First-principles data

Calculations on 27R-silicon carbide (R3m) (uniaxial strain ε = +2% along [1-100]) with MACE-MPA-0 (machine-learned potential) yield an energy relative to the unstrained cell of 5.406 meV/atom and a uniaxial stress, positive in tension of 8.254 GPa.
Calculations on HgZn3Se2Te2 (Pmm2) (ε_biax = -0.5% in the (001) plane) with PBEsol yield a volume of 26.4 Å³/atom.
Calculations on In2GaAl3N6 (Cm) (-3.6% equibiaxial strain in (001), other strain components zero) with PBE yield a mean distance to the nearest neighbour of 1.909 Å, a shortest distance from Ga to its first shell of neighbours of 1.924 Å and a longest distance from Ga to its first shell of neighbours of 1.993 Å.
Calculations on Li2AgSn (Fm-3m) with LDA yield a volume of 15.7 Å³/atom. In experiments on it, the volume is 17.68 Å³/atom (diffraction).